First-principles data

MACE-MPA-0 (machine-learned potential) predicts that Sc2Si2Se7 (C2/m) has a bulk modulus of 43 GPa.
MVS gives In2S2BrI (Pmm2, No. 25) (remark: doubtful) an electron effective mass of 0.51 m_e.
DFT-HSE06 gives Al2AsSb (P3m1, No. 156) (+0.5% biaxial strain in the (0001) plane) a theoretical smallest direct gap of 0.928 eV.
rMS-RPBEl predicts that Ga4Mn (Im-3m, No. 229) (at 4 GPa) has a density of states within about 0.4 eV of the Fermi level of 0.264 states/eV per atom and a largest spin moment on one atom of 1.399 μB. Experiment gives Ga4Mn (Im-3m) an ordered moment of 0.8 μB (for Mn, at 1.5 K, by neutron powder diffraction, on a polycrystal).
DFT-r2SCAN gives Ti4RuPd (P4/mmm) a formation energy of -0.52 eV/atom.
r2SCANh predicts that Ba3As2P4N8O6 (P-1, No. 2) (+2.4% uniaxial strain along [001]) has a volume of 13.8 Å³/atom.
DFT-r2SCAN gives Rb2Sc2F4Br3Cl (I4mm) (-4.5% biaxial strain in the (001) plane) a volume of 23.2 Å³/atom.
PET-OMat-S (machine-learned potential) gives Cu4FeS4 (I-42m, No. 121) (at 3 GPa) a lowest optical phonon at the zone centre (negative if imaginary) of 76.46 cm⁻¹.